Computed values

## La2IrIn8 (P4/mmm)
r2SCAN results
lattice constant a: 4.732 Å
lattice constant c: 12.43 Å
density: 8.286 g/cm³
mean distance to the nearest neighbour: 3.080 Å
experiment: a = 4.706, c = 12.312 Å (293 K, diffraction)

## InBP2 (P-4m2)
PBEsol results
formation energy: 0.05 eV per atom

## ordered In0.25Ga0.75S (P3m1), uniaxial strain ε = +1.5% along [1-100]
HSE06@PBE results
calculated band gap: 1.88 eV

## β-SiC, biaxially strained by +3% in the (111) plane
PBEsol results
electron effective mass: 0.30 electron masses
experiment: unstrained SiC (zincblende, F-43m): electron mass 0.31 m_e

## Ga4Br7 (R-3m)
r2SCAN results
lattice constant a: 7.361 Å
lattice constant c: 44.94 Å
density: 3.960 g/cm³
mean distance to the nearest neighbour: 2.566 Å
shortest distance from Br to its first shell of neighbours: 2.327 Å
longest distance from Br to its first shell of neighbours: 2.547 Å

## LuLaTe6, 2D form
LDA results
remark: doubtful
work function: 5.08 eV

## α-PbO2-type TiO2, +1% strain along the [001] axis, no transverse cell relaxation
GFN1-xTB (tight binding) results
remark: without LO-TO splitting
highest zone-center phonon: 699 cm⁻¹
experiment: unstrained TiO2 (rutile, P42/mnm): highest zone-centre phonon 826 cm⁻¹ (Raman)

## CoNiGe4 (R-3m)
r2SCAN results
density: 7.612 g/cm³
mean distance to the nearest neighbour: 2.419 Å
lattice constant a: 3.977 Å
lattice constant c: 19.50 Å
mean distance from the Co site to its 8 nearest neighbours: 2.421 Å

## Mg3InGaO6 (R3m), uniaxial strain ε = -3% along [0001]
PBEsol results
volume: 11.7 Å³ per atom

## Mn3Co2Ni7 (P2/m), +1.6% biaxial strain in the (001) plane
MEAM (force field) results
energy relative to the unstrained cell: 5.372 meV/atom
mean in-plane stress, positive in tension: 4.693 GPa

## In (I4/mmm), +3.6% biaxial strain in the (001) plane
rSCAN results
density of states within about 0.2 eV of the Fermi level: 0.479 states/eV per atom
mean Fermi velocity: 14.56 10⁵ m/s

## CuBrCl, 2D form
r2SCAN results
magnetic moment: 0.33 μB per atom

## VNb2TaO8 (P2/m)
LDA results
magnetic moment: 0.20 μB per atom

## LaTaO4 (Cmc21), biaxially strained by +1.5% in the (001) plane
PBE results
energy relative to the unstrained cell: 3.987 meV/atom
mean in-plane stress, positive in tension: 3.231 GPa

## CdZn2Sb2 (P-42m)
SevenNet-0 (machine-learned potential) results
volume: 27.7 Å³ per atom

## MgIr4O8 (R3m)
MACE-MPA-0 (machine-learned potential) results
lowest optical phonon at the zone centre (negative if imaginary): 18.56 cm⁻¹

## InAl2P3 (P3m1)
HSE06@PBE results
calculated smallest direct gap: 2.534 eV

## TaSnS2Te2 (P-6m2)
LDA results
density of states within about 0.2 eV of the Fermi level: 0.578 states/eV per atom

## PtPd2NiSi4 (Pm)
PET-OMat-S (machine-learned potential) results
formation energy: -0.54 eV per atom

## wurtzite ZnS (P63mc), started as wurtzite
PBEsol results
volume: 19.2 Å³ per atom
experiment: volume 19.81 Å³/atom (diffraction)

## PbGeSi2O8 (Pm)
PBE results
formation energy: -1.76 eV per atom

## A15 V3Si, 12 GPa
LDA results
density of states within about 0.2 eV of the Fermi level: 1.468 states/eV per atom

## NaLaSn2O6 (I-42m)
PBE results
lattice constant a: 5.670 Å
lattice constant c: 8.283 Å
density: 6.177 g/cm³
mean distance to the nearest neighbour: 2.167 Å

## beta-Zn2V2O7
PBE results
calculated smallest direct gap: 2.474 eV